DFT results

Ba4Mg2RhCu in #187 was studied in MS-PBEl, where its density of states within about 0.4 eV of the Fermi energy equals 0.849 states/eV per atom. Within SevenNet-0 (machine-learned potential), a neutral Li-on-Nb antisite defect (LiNb) in LiBa3Nb2O9 in #164 (pure-element reservoirs, 30-atom supercell) is found to have an E_f of 10.9 eV. Within SevenNet-0 (machine-learned potential), Sc4FeCoSi2Ge2 in #8 is found to have an incompressibility of 106 GPa. Within r2SCAN meta-GGA, calcium iridate in #148 is found to have a net magnetic moment μ of 0.2 μB/atom. Experiment gives CaIrO3 (Cmcm) a saturation moment per atom of 0.008 μB (polycrystal, 5 K, SQUID magnetometry). Pd10Sn2TeSe3 in #38 was studied in rev-vdW-DF2, where its calculated bandgap energy equals 0.0 eV. Within SevenNet-0 (machine-learned potential), SrCaScCuO6 in #216 is found to have an E_form of -2.1 eV/atom. A Li substitutional on C (LiC) in SiC2N4 in #224 (site fraction 1/16) was studied in r2SCAN+rVV10, where its calculated largest energy gap near the Fermi level equals 3.191 eV and its calculated energy gap between occupied and unoccupied states equals 0.000 eV. A Cu substitutional on Pd (CuPd) (12-fold site) in Pd5HgAs in #123 (site fraction 1/20) was studied in r2SCAN+rVV10, where its substitutional energy equals 0.4 eV. Within r2SCAN meta-GGA, the (001) surface of Y2C in Fd-3m (10.2 Å film) is found to have a density of states within about 0.2 eV of the Fermi energy of 0.589 states/eV per atom. A (001) slab of AgAl in #227 (slab thickness = 10.0 Å) was studied in MS-PBEl (remark: doubtful), where its density of states within about 0.2 eV of the Fermi energy equals 0.384 states/eV per atom. Within SevenNet-l3i5 (machine-learned potential), a (11-20) slab of Nb3TiC2Ge2 in #156 (slab thickness = 4.7 Å) is found to have a surface energy of 2.1 J/m^2. Within DFT (PBEsol), a (010) slab of Sc7Rh2Se2 in #44 (slab thickness = 21.0 Å) is found to have a density of states within about 0.2 eV of the Fermi energy of 0.904 states/eV per atom.